{"compound": "Sr3CaO4", "space_group": "Pm-3m", "method": "LDA", "CBM effective mass [m_e]": 0.49}
{"compound": "ReCr2O6", "space_group": "P42/mnm", "lab value": "ordered moment = 1.63 μB (for Cr, 2 K, neutron powder diffraction)", "method": "r2SCAN+rVV10", "largest local magnetic moment (spin contribution) [μB]": 2.530}
{"compound": "Ga4AlPSb4(11-20) surface", "space_group": "#160", "system": "6.4-Å-thick slab", "method": "HSE06", "computed band-gap energy [eV]": 0.65}
{"compound": "rutile VO2", "space_group": "P42/mnm", "system": "Mo substituting for V, 1 in 8", "method": "PBEsol", "density of states N(E) averaged over approximately EF ± 0.4 eV [states/eV per atom]": 0.551, "spin polarization near EF [%]": 51.89, "total magnetic moment per cell [μB]": 8.254, "largest local magnetic moment (spin contribution) [μB]": 0.958}
{"compound": "MgO (magnesium oxide)", "space_group": "#72", "system": "S replacing O (site 1 of 3), 1/24 substitution", "method": "r2SCAN", "remark": "doubtful", "ΔE_sub [eV]": 4.60}
{"compound": "Ga2BAs3", "space_group": "#119", "method": "r2SCAN", "lattice parameter a [Å]": 3.774, "c-axis lattice parameter [Å]": 16.44}
{"compound": "Pt6Cu5Sb (platinum copper antimonide)", "space_group": "#71", "system": "(0 0 1)-oriented surface, 5.9-Å-thick slab", "method": "r2SCAN", "work function Φ [eV]": 5.14}
{"compound": "B2PSb", "space_group": "#160", "method": "vdW-DF-cx", "computed width of the largest electronic gap close to EF [eV]": 0.275, "computed gap between the highest occupied and lowest unoccupied levels [eV]": 0.275}
{"compound": "LuYO4", "space_group": "Cm", "system": "(010) surface, 5.4 Å film", "method": "HSE06", "computed minimum direct band gap [eV]": 3.425}
{"compound": "Mo-Fe-Ga compound MoFeGa", "space_group": "#189", "system": "neutral Fe monovacancy (next to 2 Fe, 6 Ga and 3 Mo), relative to the pure elements, supercell of 27 atoms", "method": "r2SCAN", "remark": "doubtful", "formation energy [eV]": -0.88}
{"compound": "CoTiRhSe4 (cobalt titanium rhodium selenide)", "space_group": "#8", "system": "(0 1 0)-oriented surface, 3.5-Å-thick slab", "method": "HSE06", "largest local magnetic moment (spin contribution) [μB]": 2.437}
{"compound": "ScSe2 (scandium selenide)", "system": "(001)-oriented slab, around 10 Å in thickness", "method": "TASK", "CBM depth below vacuum [eV]": 3.72}
{"compound": "Sc2RhGeSi(0 0 1) surface", "space_group": "#12", "system": "8.4-Å-thick slab", "method": "HSE06", "work function Φ [eV]": 3.67}
{"compound": "Sc-Ru-Bi compound Sc2RuBi", "space_group": "#123", "system": "Hf replacing Sc, 1/16 substitution", "method": "MACE-MPA-0 (machine-learned potential)", "ΔE_sub [eV]": 0.35}
{"compound": "AuAlS2", "space_group": "C2/c", "method": "r2SCAN", "computed band-gap energy [eV]": 1.12}
{"compound": "MnSnF6 (manganese tin fluoride)", "space_group": "#2", "system": "Cu replacing Mn, 1/4 substitution", "method": "HSE06", "computed width of the largest electronic gap close to EF [eV]": 2.946, "computed gap between the highest occupied and lowest unoccupied levels [eV]": 2.946, "total magnetic moment per cell [μB]": 4, "largest local magnetic moment (spin contribution) [μB]": 4.472}
{"compound": "Rb5AgSb2 (rubidium silver antimonide)", "space_group": "#166", "system": "neutral Rb monovacancy (next to 8 Rb and 6 Sb), supercell size: 32 atoms", "method": "MS1", "total magnetic moment per cell [μB]": 0.998, "largest local magnetic moment (spin contribution) [μB]": 0.051}
{"compound": "Co2Sb3", "space_group": "R-3c", "system": "(10-11) surface, 5.2 Å film", "method": "PBEsol+DMFT", "largest long-lived d-shell local moment in the paramagnetic state [μB]": 0.531, "maximum instantaneous local moment of a d shell [μB]": 1.474, "quasi-particle mass in units of the bare band mass": 1.642}
{"compound": "Cd3Zn3SeTe5", "space_group": "#1", "system": "Ag replacing Cd (site 2 of 3), 1/6 substitution", "method": "r2SCAN+D3(BJ)-ATM+SOC", "remark": "doubtful: it includes the strain energy of another functional's geometry", "ΔE_sub [eV]": 1.26}
{"compound": "In5Al3P3As5", "space_group": "#6", "system": "neutral As-on-P antisite (next to 4 In), relative to the pure elements, supercell of 32 atoms", "method": "BEEF-vdW", "remark": "doubtful: it includes the strain energy of another functional's geometry", "formation energy [eV]": 0.23}
{"compound": "Ba5As2 (barium arsenide)", "space_group": "#15", "method": "PBEsol", "density of states N(E) averaged over approximately EF ± 0.4 eV [states/eV per atom]": 0.978}
{"compound": "RaMg2S3 (radium magnesium sulfide)", "space_group": "#71", "system": "(0 1 0)-oriented surface, 10.4-Å-thick slab", "method": "PBEsol", "ionization potential [eV]": 4.88}
{"compound": "Mg3Al2Se6 (magnesium aluminum selenide)", "space_group": "#146", "system": "neutral Al self-interstitial, supercell size: 33 atoms", "method": "rSCAN", "remark": "doubtful: the moment doesn't fit the electron count, so bands are partly filled on this k-mesh", "total magnetic moment per cell [μB]": 0.556, "largest local magnetic moment (spin contribution) [μB]": 0.091}
{"compound": "Sc5Ge3 (scandium germanide)", "space_group": "#69", "method": "HSE06", "density of states N(E) averaged over approximately EF ± 0.4 eV [states/eV per atom]": 0.686}